Calculated properties

tetragonal La3O4Br in P4/mmm by HSE => calculated bandgap 3.91 eV
tetragonal HfSiO4 in I41/amd, [110], [001] shear strain component = +3% by SCAN => calculated bandgap 5.89 eV [experimental value: unstrained HfSiO4 (amorphous): band gap = 6.0 eV]
hexagonal BN in P-6m2, uniaxial [0001] strain of +1.5% by SCAN+rVV10 => calculated bandgap 4.84 eV [experimental value: unstrained BN (P-6m2): optical gap = 6.04 eV (deep-UV cryogenic micro-photoluminescence of the exciton)]
YCo3B2 in P6/mmm, on the lattice of ScCo3B2 by LDA => calculated bandgap 0.00 eV [experimental value: unstrained YCo3B2 (P6/mmm): band gap = 0 eV (a metal, no gap)]